Computed values

## Hg4SSe2Te (space group Pmm2, #25)
hybrid DFT (HSE06) results
remark: doubtful: it includes the strain energy of another functional's geometry
total energy with respect to the P-4m2-ordered phase: 1.516 meV per atom

## Sn3CdS3Se (space group R3m, #160), cell parameters taken from CdPb3S3Se
WC results
calculated lowest direct bandgap: 0.824 eV

## SnCoMnHf (space group F-43m, #216), cell parameters taken from TiMnCoSn
DFT-PBEsol results
elastic constant C44: 138.0 GPa
largest local spin magnetic moment μ_spin: 0.000 Bohr magnetons
Voigt-Reuss-Hill Poisson ratio ν_VRH: 0.287
polycrystalline P-wave velocity: 5.936 km s⁻¹
isotropic aggregate VS: 3.246 km s⁻¹
Debye temperature (elastic): 453.3 K

## Cd4Fe3Ru (space group P4/mmm, #123)
DFT (r2SCAN) results
enthalpy of formation: 0.41 eV/atom

## IrRuO4 (space group Pmn21, #31), -1.2% (001) biaxial strain
SevenNet-0 (machine-learned potential) results
V/N: 10.9 A^3/atom

## Nb10Ge7 (space group P-31m, #162)
DFT (r2SCAN) results
cell parameter a: 7.805 angstrom
cell length c: 5.393 angstrom
mass per unit volume: 8.390 g cm⁻³
mean nearest-neighbour (NN) spacing: 2.624 angstrom

## ZnHgSSe (space group P3m1)
evGW0@r2SCAN results
calculated lowest direct bandgap: 1.199 eV

## PAuF6 (space group Fm-3m)
DFT (r2SCAN) results
remark: doubtful
reciprocal of the direction-averaged inverse hole effective mass: 4.456 m₀

## YbLiSi (space group P-6m2, #187)
MACE-MPA-0 (machine-learned potential) results
remark: without LO-TO splitting
ω_max(Γ): 402 cm-1

## SnAg3Ni12 (space group P4/mmm, #123)
DFT-PBEsol results
V/N: 12.0 A^3/atom

## Ga2MoTi3 (space group Cmmm, #65)
SevenNet-l3i5 (machine-learned potential) results
V/N: 15.8 A^3/atom

## Pd5AgCu3 (space group I-4m2, #119)
PET-OMAD-S (machine-learned potential) results
bulk modulus B0: 136 GPa

## MoV2Se2Te4 (space group P3m1, #156)
PBEsol+SOC results
average DOS within approximately ±0.2 eV of the Fermi level: 0.413 states/eV per atom
largest local spin magnetic moment μ_spin: 0.858 Bohr magnetons
maximum on-site orbital magnetic moment (absolute value): 0.019 Bohr magnetons

## HgSn4Se5 (space group I4/mmm, #139)
PET-OMat-S (machine-learned potential) results
enthalpy of formation: -0.37 eV/atom

## AlLaGeN2O2 (space group P3m1, #156)
MACE-MPA-0 (machine-learned potential) results
enthalpy of formation: -1.28 eV/atom

## alpha-Si3N4, +5.4% shear deformation between [0001] and [11-20]
DD-r2SCANH results
calculated electronic band gap: 7.02 eV
lab value: unstrained Si3N4 (P31c): optical gap 5.6 eV (powder, diffuse reflectance edge)

## Ga5CoU (space group P4/mmm, #123), +1% (001) biaxial strain
PET-MAD-S 1.6 (machine-learned potential) results
strain energy per atom: 1.976 meV per atom
average in-plane normal stress (+ tensile, − compressive): 1.865 GPa

## Pb4SO3 (space group P-43m, #215)
DFT (r2SCAN) results
average DOS within approximately ±0.2 eV of the Fermi level: 0.155 states/eV per atom

## TlHF2 (space group R-3m, #166)
DFT-PBEsol results
reciprocal of the direction-averaged inverse hole effective mass: 3.142 m₀
Voigt–Reuss–Hill shear modulus: 3.28 GPa
polycrystalline Young's modulus (Hill): 9.41 GPa
elastic constant C11: 28.28 GPa
elastic constant C12: 19.86 GPa

## Re6V5Si (space group Cmmm, #65)
MACE-MPA-0 (machine-learned potential) results
remark: without LO-TO splitting
ω_max(Γ): 332 cm-1

## Ga5N2AsSb2 (space group I-4m2, #119)
DFT (LDA) results
average DOS within approximately ±0.2 eV of the Fermi level: 0.147 states/eV per atom

## Tl2TeCl4Br2 (space group I4/mmm, #139)
DFT-PBEsol results
remark: without LO-TO splitting
ω_max(Γ): 283 cm-1

## β1-AlCu3 (space group Fm-3m, #225), +0.75% (110) biaxial strain
WC results
calculated electronic band gap: 0.00 eV

## PtAlIn (space group P4/nmm), +2.25% uniaxial strain along [100]
DFT-PBEsol results
V/N: 19.4 A^3/atom

## AlFeNaH6 (space group P312, #149), -0.75% (0001) biaxial strain
PET-MAD-S 1.6 (machine-learned potential) results
strain energy per atom: 0.577 meV per atom
average in-plane normal stress (+ tensile, − compressive): -1.409 GPa

## TiNbAl6 (space group Cmmm)
DFT (LDA) results
remark: doubtful: it includes the strain energy of another functional's geometry
enthalpy of formation: -0.43 eV/atom

## NbFeO3 (space group R-3c, #167)
v2-sregTM results
average DOS within approximately ±0.2 eV of the Fermi level: 0.567 states/eV per atom
spin polarization P close to the Fermi level: -93.45 %
largest local spin magnetic moment μ_spin: 3.270 Bohr magnetons

## Ga4Co5Fe (space group P4/mmm, #123), +1.6% biaxial (100) strain at constant perpendicular cell length
DFT (r2SCAN) results
remark: doubtful
calculated electronic band gap: 0.00 eV

## Ru2PdNiSiGe3 (space group P1), P1 order with 50% unlike pairs
DFT (r2SCAN) results
calculated electronic band gap: 0.00 eV

## Cd2MgTe3 (space group Imm2, #44)
HSEsol results
calculated lowest direct bandgap: 2.027 eV

## KLiWO4 (space group I-4)
PET-OMAD-S (machine-learned potential) results
lowest optical-branch frequency at the BZ center (negative for an imaginary mode): 71.68 cm-1

## Al4InAs4Sb (space group I-4m2, #119)
BLYP results
calculated electronic band gap: 1.09 eV